Calculated properties

According to DFT-HSE06, MgIn2CdCl6 [R3] has a computed lowest direct band-gap energy E_dir of 4.244 eV. At the DFT-HSE06 level, TiSTe [I212121] shows a computed lowest direct band-gap energy E_dir of 1.445 eV. According to DFT-HSE06, SrPbZn2O2S2 [P3m1] (-1.2% uniaxial strain along [11-20]) has a computed lowest direct band-gap energy E_dir of 3.391 eV and a median optical transition energy E_med of 7.040 eV. According to DFT-PBEsol, MgGa2HfN4 [P2/m] (on the lattice of MgSc2HfN4) has a computed lowest direct band-gap energy E_dir of 1.562 eV. At the DFT-r2SCAN level, Cs2AlGaC4O12 [P-1] (+1% uniaxial strain along [100]) shows a computed lowest direct band-gap energy E_dir of 4.796 eV. At the HSEsol level, CdHgSSe [P3m1] shows a computed lowest direct band-gap energy E_dir of 0.715 eV and a harmonic average of the effective mass of holes over crystal directions of 0.191 m_e. At the DSH level, wurtzite-derived Zn2PN3 shows a computed lowest direct band-gap energy E_dir of 5.530 eV. At the vdW-DF level, rutile (TiO2) shows a computed lowest direct band-gap energy E_dir of 1.833 eV. Experimentally, it has a smallest direct gap of 3.2 eV (rutile). At the DFT-r2SCAN level, Zn2LaBiO6 [R-3] shows a computed lowest direct band-gap energy E_dir of 2.195 eV. At the DFT-r2SCAN level, Sr4SeTe3 [Cmmm] (+2.4% uniaxial strain along [100], other dimensions held) shows a computed lowest direct band-gap energy E_dir of 2.140 eV. According to DFT-r2SCAN, KAgO2 [Cmcm] has a computed lowest direct band-gap energy E_dir of 1.702 eV. At the HSE06+D3(BJ) level, C5H5NO3S [P21/c] (at 2 GPa) shows a computed lowest direct band-gap energy E_dir of 4.299 eV. According to DFT-HSE06, MgCd2Sn2S5 [R-3m] (on the lattice of MgCd2Sn2Se5) has a computed lowest direct band-gap energy E_dir of 1.167 eV. According to DFT-r2SCAN, Pb3Ge5Se2Te6 [Cm] (-1% uniaxial strain along [100]) has a computed lowest direct band-gap energy E_dir of 0.600 eV. At the HSE06+D3 level, C16H11ITe [P1] shows a computed lowest direct band-gap energy E_dir of 1.630 eV. At the TASK level, C16H4F6P2Te2 [P-1] shows a computed lowest direct band-gap energy E_dir of 1.563 eV. At the GW (G0W0@HSE06) level, vacancy-ordered double perovskite Rb2PtCl6 [Fm-3m] shows a computed lowest direct band-gap energy E_dir of 4.805 eV. According to B1WC, C2Cl4 [P21/c] (at 2 GPa) has a computed lowest direct band-gap energy E_dir of 4.685 eV. According to GW (G0W0@PBEsol), C8H10N2 [P21/c] has a computed lowest direct band-gap energy E_dir of 9.546 eV. According to DFT-r2SCAN, SrCaZr2O6 [I-42m] has a computed lowest direct band-gap energy E_dir of 4.322 eV. According to DFT-HSE06, In2Al4As5P [P3m1] has a computed lowest direct band-gap energy E_dir of 1.755 eV and a harmonic average of the effective mass of holes over crystal directions of 0.267 m_e. According to DFT-HSE06, Cd6S5Te [R3] (at 3 GPa) has a computed lowest direct band-gap energy E_dir of 2.027 eV. According to B1WC, HfSn2SSe5 [P3m1] (+0.75% uniaxial strain along [1-100]) has a computed lowest direct band-gap energy E_dir of 1.822 eV. According to DD-PBE0, C10H6Cl6N2O2 [P-1] has a computed lowest direct band-gap energy E_dir of 5.062 eV. At the DFT-HSE06 level, AgInZnGeTe4 [I-4] shows a computed lowest direct band-gap energy E_dir of 1.785 eV. According to DFT-HSE06, ZnS [Cmcm] has a computed lowest direct band-gap energy E_dir of 3.271 eV and a harmonic average of the effective mass of holes over crystal directions of 0.405 m_e. When ZnS (phase not stated) is measured, the hole mass is 0.58 m_e. When ZnS (zinc blende, F-43m) is measured, the band gap is 3.68 eV (direct, bulk). According to DFT-HSE06, Cu4Hg2SiGeS4Se4 [P1] (-1.6% biaxial strain in the (010) plane) has a computed lowest direct band-gap energy E_dir of 1.133 eV, a ΔE vs. the undeformed cell of 4.792 meV/atom and an avg. in-plane stress (+ = tension) of -2.142 GPa. At the DFT-HSE06 level, MgBe4SSe4 [R3m] (+2% biaxial strain in the (10-10) plane) shows a computed lowest direct band-gap energy E_dir of 3.558 eV. At the DFT (LDA) level, BaGe2Te3 [P-3m1] (on the lattice of BaSn2Te3) shows a computed lowest direct band-gap energy E_dir of 0.989 eV. At the HSE12s level, C8H6N2S6 [P21/c] shows a computed lowest direct band-gap energy E_dir of 1.430 eV. At the PBE0@PBE level, anti-CdCl2-type Cs2O [R-3m] (+1.5% biaxial strain in the (0001) plane) shows a computed lowest direct band-gap energy E_dir of 3.607 eV. In experiments on unstrained Cs2O (R-3m), the smallest direct gap is 2.2 eV (powder, 4.2 K, optical absorption). According to DFT-r2SCAN, Sr3GeO [Pnma] (at 2 GPa) has a computed lowest direct band-gap energy E_dir of 0.558 eV.